[MACE-MPA-0 (machine-learned potential)] Sn4PbSeTe4 (I4/mmm), biaxially strained by -1% in the (001) plane: E_strain = 2.117 meV/atom, mean in-plane stress σ_∥ (positive = tensile) = -1.086 GPa
[GGA-PBE] wurtzite InP (P6_3mc), +3% strain applied along the [0001] axis: mean lateral strain ε_lat = -0.577 %
[GGA-PBEsol] VTaAs2Br2, sheet, -1% biaxial strain in its plane (remark: doubtful): work function φ = 3.91 eV
[HSE] NbFeSr2O6 (P4/mmm), biaxially strained by +4.5% in the (110) plane: total magnetic moment per atom = 0.50 μB/atom
[GGA-PBEsol] TaDyO4 (P2/c), ε = -3% along [010], all other strain components zero (remark: not the ground state): maximum site-projected spin moment = 4.844 μB, uniaxial stress (+ tensile, − compressive) = -6.923 GPa
[PBE+U] GdPdSn (Pnma): cell volume per atom = 22.9 Å^3/atom; vs experimental value: volume 22.08 Å³/atom (diffraction)
[HSE06+D3(BJ)-ATM] InAl2Sc3Y2N8 (Pmm2), shear strain of +1.8% between the [100] and [010] directions: calculated direct gap E_g,dir = 1.719 eV
[rev-vdW-DF2] h-BN, -1% strain applied along the [11-20] axis: E_strain = 2.416 meV/atom, uniaxial stress (+ tensile, − compressive) = -8.516 GPa
[GGA-PBE] GeSiC2 (P-4m2) (remark: without LO-TO splitting): top zone-centre optical mode = 762 cm⁻¹
[GFN1-xTB (tight binding)] GeSi2 (Imma): G_Hill = 42.43 GPa, E_VRH = 108.4 GPa
[HSE] zinc-blende Si0.5Ge0.5: calculated energy band gap = 1.21 eV; vs experimental value: Si0.5Ge0.5 (alloy, amorphous): optical gap 1.45 eV (film, hydrogenated a-Si,Ge:H, about 50 at.% Ge, glow discharge, Tauc plot)
[GGA-PBEsol] D022 Ni3V, pressure: 1.5 GPa: DOS within ~0.2 eV of E_F = 0.654 states/eV per atom, mean Fermi velocity ⟨v_F⟩ = 2.760 10⁵ m/s
[GGA-PBE] Ga2Ni7Ti4 (Pbam): cell volume per atom = 13.1 Å^3/atom
[GGA-PBE] W3GeSi5 (Imm2), biaxially strained by -0.8% in the (001) plane: longest Ge–X distance (X = first-shell neighbor) = 2.674 Å, ε_⊥ (normal to the (001) plane) = 0.305 %
[r²SCAN] CaIn (Pm-3m), +2% uniaxial strain along [111], other dimensions held: mean nearest-neighbour (NN) spacing = 3.339 Å, minimum first-shell coordination distance d_min of In = 3.339 Å, longest In–X distance (X = first-shell neighbor) = 3.398 Å
[GGA-PBE] chalcopyrite MgSiN2: lattice parameter a = 4.628 Å, unit-cell edge length c = 8.082 Å, calculated density = 3.085 g/cm^3, mean nearest-neighbour (NN) spacing = 1.850 Å, minimum first-shell coordination distance d_min of N = 1.764 Å, longest N–X distance (X = first-shell neighbor) = 1.764 Å; vs experimental value: MgSiN2 (Pna21): density 3.12 g/cm³ (X-ray density, X-ray powder diffraction)
[AM05] tetragonal PbTiO3 (P4mm) (remark: doubtful): electron effective mass m* = 0.71 m_e
[DFT-LDA] L10 FePd (P4/mmm), ferromagnetic order: DOS within ~0.4 eV of E_F = 0.768 states/eV per atom, electron spin polarization in an energy window around E_F = -58.40 %, maximum site-projected spin moment = 2.819 μB; vs experimental value: FePd (P4/mmm): ordered moment 3.01 μB (for Fe, extrapolated from room temperature to 0 K, by neutron diffraction)
[r²SCAN] SnPbLa2O6 (P4/mmm): lattice parameter a = 4.251 Å, unit-cell edge length c = 8.493 Å, calculated density = 7.569 g/cm^3, mean nearest-neighbour (NN) spacing = 2.257 Å
[WC] W3ReS8 (P-6m2): DOS within ~0.4 eV of E_F = 0.247 states/eV per atom
[GGA-PBE] NaLiBa2P2 (P-62m): calculated density = 3.672 g/cm^3, mean nearest-neighbour (NN) spacing = 3.039 Å, lattice parameter a = 7.881 Å, unit-cell edge length c = 9.245 Å, average distance from the P site to its 9 nearest neighbors = 3.181 Å
[GGA-PBEsol] In2Al3NP4 (R3m): cell volume per atom = 20.2 Å^3/atom
[GLLB-SC] Tl3AsS3 (R3m), +4.5% shear strain between [0001] and [11-20]: hole effective mass m_h* harmonically averaged over directions = 0.465 m_e
[WC] MoHf3C4 (Pm-3m): DOS within ~0.2 eV of E_F = 0.347 states/eV per atom
[MACE-MPA-0 (machine-learned potential)] HfVO4 (Pmn21): lowest optical phonon frequency at Γ (imaginary shown as negative) = 80.69 cm⁻¹
[GGA-PBEsol] GaCuAg2 (P4/mmm), pressure: 16 GPa: lattice parameter a = 3.817 Å, calculated density = 10.70 g/cm^3, mean nearest-neighbour (NN) spacing = 2.664 Å, average distance from the Ga site to its 12 nearest neighbors = 2.676 Å
[rSCAN] Ta3ZrSi4 (Pmm2): DOS within ~0.2 eV of E_F = 0.404 states/eV per atom
[GFN1-xTB (tight binding)] MoWNbS6 (Cm), +3% (010) biaxial strain, out-of-plane dimension fixed: DOS within ~0.2 eV of E_F = 0.644 states/eV per atom, E_strain = 10.78 meV/atom, mean in-plane stress σ_∥ (positive = tensile) = 3.071 GPa
[SevenNet-l3i5 (machine-learned potential)] Fe (Fm-3m): bulk modulus B_0 = 123 GPa; vs experimental value: Fe (bcc, Im-3m): bulk modulus 168.3 GPa
[GGA-PBE] CuAl (P-6m2), -1.5% uniaxial strain along [0001]: DOS within ~0.2 eV of E_F = 0.249 states/eV per atom, mean Fermi velocity ⟨v_F⟩ = 8.608 10⁵ m/s, E_strain = 2.029 meV/atom, uniaxial stress (+ tensile, − compressive) = -3.140 GPa
[GGA-PBEsol] AuAgIn (P63/mmc): cell volume per atom = 18.4 Å^3/atom
[PET-OMat-S (machine-learned potential)] NbZrHfN3 (P-3m1), biaxially strained by +1.5% in the (0001) plane: cell volume per atom = 11.8 Å^3/atom